Q: What does rVV10 give for fcc argon (at a pressure of 2 GPa)?
A: The me* is 0.48 m_e.
Experimentally, Ar (solid, Fm-3m) at ambient pressure has an electron mass of 0.5 m_e (from Wannier series of Xe impurity, impurity exciton spectra).

Task: estimate the mBEEF result for ordered Sc0.625Ga0.375N (P2/m) (remark: doubtful).
Answer: me* 0.43 m_e

Q: What does WC give for Mg3Zn3S5Se (P1)?
A: The me* is 0.19 m_e.

Task: estimate the DFT-PBEsol result for lithium hexafluorostannate (Li2SnF6) (P321).
Answer: me* 0.78 m_e

Q: What does DFT (LDA) give for ordered Al1.5Ga0.5Se3 (Cm) (biaxially strained by -1.5% in the (001) plane) (remark: doubtful)?
A: The me* is 0.26 m_e.

Q: What does GLLB-SC give for Cu4I3Cl (P-43m) (-1.5% biaxial strain in the (001) plane)?
A: The me* is 0.21 m_e.

Q: What does HSE06+D3 give for C14H8S2 (P2_1/c)?
A: The me* is 2.00 m_e.

Q: What does DFT (LDA) give for bismuthinite (bismuth sulfide) (Pnma) (+3% (100) biaxial strain, out-of-plane dimension fixed)?
A: The me* is 0.41 m_e.
As measured, Bi2S3 (Pnma) has an electron mass of 0.76 m_e (polycrystal, 3.4e+19 carriers per cm³, 295 K).